HSE06 gives Be1 Br4 Li2 [I-42m, #121] a formation energy per atom of -1.5 eV/atom.

optB88-vdW gives Ag1 Sr2 Te4 Y1 [P2/m, #10] a formation energy per atom of -1.3 eV/atom.

LDA predicts that Au1 Ba2 Cd3 Ge4 [C222, #21] has an atomic volume of 23 Å3/atom.

LDA predicts that Hg1 Te2 Zn1 [P3m1, #156] (remark: doubtful: it includes the strain energy of another functional's geometry) has a formation energy per atom of -0.2 eV/atom.

HSE06 predicts that At2 K1 Na1 Se6 [R3, #146] has a calculated bandgap energy of 1.9 eV.

PBEsol predicts that Ag1 In1 Te2 [I-42d, #122] (remark: without LO-TO splitting) has a highest phonon wavenumber at q = 0 (without LO–TO splitting) of 165 cm-1. Experiment gives it a highest zone-centre phonon of 168 cm⁻¹ (far-infrared reflectivity).

r2SCAN predicts that Al1 Nb2 V3 [R-3m, #166] ((11-20) plane strained biaxially by +2.4%, remaining dimensions unchanged) has a mean nearest-neighbour distance of 2.646 Å, a min. Nb–1NN distance of 2.909 Å and a d_max from Nb to its first coordination shell of 3.363 Å.

r²SCAN+D3(BJ) predicts that VBrCl [P3m1] (remark: not the ground state) has a lowest zone-center optical phonon frequency (negative if imaginary) of 156.5 cm-1.